Computed values

Measurements on IrBiS (P213) find a highest zone-centre phonon of 328.8 cm⁻¹ (single crystal, 295 K, Raman). DFT-r2SCAN gives IrBiS [No. 198] (remark: without LO-TO splitting) a highest phonon wavenumber at q = 0 (without LO–TO splitting) of 329 cm⁻¹.
DFT-PBEsol predicts that In7As5Sb2 [No. 119] (remark: without LO-TO splitting) has a highest phonon wavenumber at q = 0 (without LO–TO splitting) of 213 cm⁻¹.
DFT-r2SCAN gives Cu3SbS2Te2 [No. 35] (remark: without LO-TO splitting) a highest phonon wavenumber at q = 0 (without LO–TO splitting) of 308 cm⁻¹.
DFT-PBEsol gives Cd4SSeTe2 [No. 156] (remark: without LO-TO splitting) a highest phonon wavenumber at q = 0 (without LO–TO splitting) of 265 cm⁻¹.